DFT results

Crystal; Symmetry; expt.; Theory; Result
SrSnS3; #62; -; HSE06+D3; net moment 0.00 μB per atom
β-KSiH3; Pnma; volume = 16.26 Å³/atom (diffraction); r2SCAN+rVV10; volume 15.4 Å³ per atom